Computed values

r²SCAN run on hexagonal Pd2Si, (0001)-plane biaxial strain: -2% finished: volume = 14 Å³/atom; vs observed: unstrained Pd2Si (P-62m): volume = 13.94 Å³/atom (diffraction)
GGA-PBE run on CrN (space group I4/mmm), (001)-plane biaxial strain: -1.2% finished: volume = 9 Å³/atom; vs observed: unstrained CrN (Fm-3m): volume = 8.92 Å³/atom (diffraction)
PW91 run on Ag2NiSn (space group Fm-3m) finished: density of states within about 0.2 eV of the Fermi level = 0.539 states/eV per atom, mean Fermi velocity = 5.975 10⁵ m/s
GGA-PBE run on Al3GaO6 (space group R-3), uniaxially strained by +1% along [11-20] finished: mean electron effective mass = 0.36 m_e
GGA-PBE run on GaPb2SbO6 (space group P4/mmm), +2% equibiaxial strain in (100), other strain components zero finished: energy relative to the unstrained cell = 9.522 meV/atom, mean in-plane stress, positive in tension = 5.908 GPa
GGA-PBEsol run on hexagonal ReB2 (space group P63/mmc), uniaxially strained by -1% along [1-100] finished: density of states within about 0.2 eV of the Fermi level = 0.213 states/eV per atom, energy relative to the unstrained cell = 1.850 meV/atom, uniaxial stress, positive in tension = -6.419 GPa
r2SCAN+rVV10 run on TiAl (space group P2/m) finished: density of states within about 0.2 eV of the Fermi level = 0.653 states/eV per atom
PBE+D3 run on Ga5NSb4 (space group P4/mmm) (remark: doubtful: it includes the strain energy of another functional's geometry) finished: formation energy = 0.3 eV/atom
GGA-PBE run on BaHgO2 (space group R-3m), +2.4% uniaxial strain along [1-100], other dimensions held finished: theoretical band gap = 2.3 eV
GGA-PBE run on TiZrO4 (space group Pmn21), uniaxially strained by +1% along [100] finished: volume = 19 Å³/atom
r2SCAN+D3(BJ) run on BiGaSe2Te (space group R3m) finished: density = 6.853 g/cm³, mean distance to the nearest neighbour = 2.784 Å, lattice constant a = 4.033 Å, lattice constant c = 29.12 Å, mean distance from the Bi site to its 6 nearest neighbours = 2.941 Å
PET-OMAD-S (machine-learned potential) run on HfZrTi2N4 (space group R3m), +1% biaxial strain in the (0001) plane finished: energy relative to the unstrained cell = 2.523 meV/atom, mean in-plane stress, positive in tension = 3.841 GPa
GGA-PBE run on WHfCAl (space group R3m), constrained to the WTiCAl lattice finished: density of states within about 0.2 eV of the Fermi level = 0.475 states/eV per atom, mean Fermi velocity = 3.897 10⁵ m/s
MACE-MPA-0 (machine-learned potential) run on MoHfN2 (space group P3m1) finished: lowest optical phonon at the zone centre (negative if imaginary) = 54.88 cm⁻¹
SevenNet-l3i5 (machine-learned potential) run on Fe4O3F5 (space group Amm2) finished: volume = 12 Å³/atom
rSCAN run on trigonal Te (remark: doubtful: it relaxed to a cell whose proportions differ from the given one's by over 8%) finished: lowest optical phonon at the zone centre (negative if imaginary) = 83.23 cm⁻¹
LDA (VWN) run on AlHgSc6C2 (space group P4/mmm), (001)-plane biaxial strain: -1.5% finished: density of states within about 0.2 eV of the Fermi level = 0.698 states/eV per atom
SCAN run on Ga3PAsSb (space group P3m1) finished: volume = 24 Å³/atom
LDA run on NbMoS4, sheet finished: formation energy = -1.2 eV/atom
PET-MAD-S 1.6+D3(BJ) (machine-learned potential) run on LiScF4 (space group R-3m) (remark: without LO-TO splitting) finished: highest zone-center phonon frequency = 508 cm-1
GGA-PBEsol run on GaInPAs (space group P3m1), external pressure of 4 GPa finished: change in volume = -5.332 %
vdW-DF2 run on NiCo2Si6 (space group I4/mmm), +1.6% equibiaxial strain in (110), other strain components zero finished: density of states within about 0.2 eV of the Fermi level = 0.301 states/eV per atom, energy relative to the unstrained cell = 5.335 meV/atom, mean in-plane stress, positive in tension = 3.680 GPa
GGA-PBE run on Mg2CaSb2 (space group P-3m1), uniaxially strained by -1.2% along [1-100] finished: lattice constant a = 4.651 Å, lattice constant c = 7.603 Å, density = 3.843 g/cm³, mean distance to the nearest neighbour = 2.935 Å, shortest distance from Sb to its first shell of neighbours = 2.854 Å, longest distance from Sb to its first shell of neighbours = 3.280 Å; vs observed: unstrained Mg2CaSb2 (Al2CaSi2 type, P-3m1): density = 3.95 g/cm³ (direct density measurement); unstrained Mg2CaSb2 (CaAl2Si2 type, trigonal, P-3m1): a = 4.66, c = 7.58 Å (literature diffraction)
GW (G₀W₀@PBE) run on Rb2S (space group Fm-3m), on the lattice of K2S finished: theoretical smallest direct gap = 4.365 eV